With HSE06, intrinsic part, bands filled at 300 K, we obtain for α-bismuth selenide a spin Hall conductivity (HSE06) of -1 ħ/e S/cm and a SHC for spin along the spin-current direction (HSE06) of 17 ħ/e S/cm.
Calculations on VWNi₆ (P4/mmm, tetragonal) with DFT (r2SCAN) yield an average volume per atom of 11.2 Å3/atom.
With DFT (r2SCAN), we obtain for SnSi3O8 (P3221) an energy of the next band above the CBM at the same k-point, relative to the CBM of 1.03 eV, a smallest energy separation to the next band among states near the valence band maximum of 0.00 eV, a mh* along the lightest direction of 4.66 m₀, an effective hole mass mh* along the direction of largest mass of 24.29 m₀, a magnitude of the exchange splitting of the valence band edge of 0.00 eV and a splitting between the top two valence bands at the VBM of 0.07 eV.
With DFT (r2SCAN), we obtain for a Ta₂Ga(321) slab (I4/mcm, tetragonal) a work function of 4.09 eV.
Calculations on ordered Sn₀.₇₅Ge₀.₂₅O₂ (Immm, orthorhombic) with r2SCAN, quasi-harmonic to first order yield an αc (300 K, r²SCAN) of 5.2 ppm/°C.
Calculations on BaBiSe3 (P212121) with Boltzmann equation in r2SCAN yield a proportion of κL due to wave-like phonon tunnelling at room temperature (Boltzmann equation, r2SCAN) of 41.55 %, a maximum-to-minimum directional phonon thermal conductivity ratio at room temperature from the r²SCAN functional of 1.42, a κ_lat along the lowest-conductivity axis (T = 300 K, r²SCAN) of 0.37 W m-1 K-1, a mode-averaged phonon linewidth normalized by frequency at room temperature with the r2SCAN meta-GGA of 4.4 % and a direction-averaged lattice contribution to the thermal conductivity at room temperature from Boltzmann transport theory at the r2SCAN level of 0.46 W m-1 K-1.
Calculations on Ca₄MgSn₃ (I4/mcm, tetragonal) with r2SCAN+rVV10 yield a minimum plasma frequency over all directions of 0.77 eV, a plasma frequency maximized over polarization directions of 2.21 eV, an ωp,a of 2.21 eV, a b-axis plasma frequency of 2.21 eV, an unscreened plasma frequency along c of 0.77 eV and a r.m.s. velocity on the Fermi surface of 4.68 10⁵ m/s.
With Boltzmann equation in r2SCAN, we obtain for chalcopyrite copper aluminum disulfide (I4̄2d, tetragonal) (temperature: 300) a r²SCAN-calculated mean κph at room temperature of 7.08 W m-1 K-1, a smallest principal value of the lattice thermal conductivity tensor at room temperature from the Boltzmann transport equation with r²SCAN of 6.94 W m-1 K-1, a ratio of largest to smallest principal lattice thermal conductivity at room temperature from the phonon Boltzmann equation at the r²SCAN level of 1.03, a mean relative phonon linewidth at room temperature (BTE, r2SCAN) of 2.40 % and a proportion of κL due to wave-like phonon tunnelling at room temperature (Boltzmann equation, r2SCAN) of 1.81 %.
Calculations on MgZn2-type YRe₂ with DFT (r2SCAN) yield a bulk elastic modulus of 214 GPa.
Calculations on Sc₆In₂N (Fm3̄m, cubic) with DFT (r2SCAN) (remark: the magnetic order is undecided) yield a highest magnetic moment on any atom of 0.16 Bohr magnetons, a μ0M of 0.14 T, an abs((N_↑ − N_↓)/(N_↑ + N_↓)) at EF of 34 % and a FM stabilisation energy against the most favourable competing order of 3 meV per magnetic atom.
Calculations on Ca₂NiSi (Pnma, orthorhombic) with DFT (r2SCAN) yield an average volume per atom of 23.4 Å3/atom.
Calculations on GaAlSb2 (R3m) (temperature: 300, mass of: Sb, mass: 74.9) with Boltzmann equation in r2SCAN, with Sb's mass set to 74.9 yield a relative coherence contribution to the lattice thermal conductivity at room temperature (BTE, r2SCAN, one element's mass changed) of 0.17 %, a 4-phonon to total scattering rate ratio τ_4ph⁻¹/τ_tot⁻¹ for heat-carrying modes with one element's mass rescaled (phonon BTE, r2SCAN, 300 K) of 11.9 %, a Λ50 at room temperature (phonon BTE, r2SCAN, mass of one element changed) of 247.4 nm, a lattice thermal conductivity along the a axis at room temperature from the Boltzmann transport equation in r2SCAN with the atomic mass of one element changed of 33.86 W m-1 K-1, a b-direction κph at room temperature from the Peierls–Boltzmann equation at the r²SCAN level, with one element assigned a different atomic mass of 33.86 W m-1 K-1 and a lattice thermal conductivity along the c axis at room temperature (BTE, r2SCAN, one element's mass modified) of 27.74 W m-1 K-1.
Calculations on Ca₂HoTaO₆ (P2₁/c, monoclinic) with DFT (r2SCAN) yield a shear modulus G of 87 GPa and a tensile modulus of 219 GPa.
With DFT (r2SCAN), we obtain for blossite (copper pyrovanadate) a highest magnetic moment on any atom of 0.65 Bohr magnetons, a μ0M of 0.00 T and a FM stabilisation energy against the most favourable competing order of -10 meV per magnetic atom. Experiment gives it an ordered moment of 0.93 μB (for Cu, neutron diffraction).
With DFT (r2SCAN), we obtain for MgZnS2 (Pna21) a mean sound velocity (Debye average) of 3.29 km/s, a longitudinal sound velocity along the fastest direction of 6.17 km/s, a minimum sound velocity over all directions of 2.72 km/s, a polycrystalline specific acoustic impedance ρv_L of 17.6 MRayl and a minimum lattice thermal conductivity at room temperature (Cahill model) of 0.77 W m-1 K-1.
Calculations on a Nd₂SnTe(101) slab (I4₁/amd, tetragonal) with DFT (r2SCAN) yield a work function of 3.49 eV.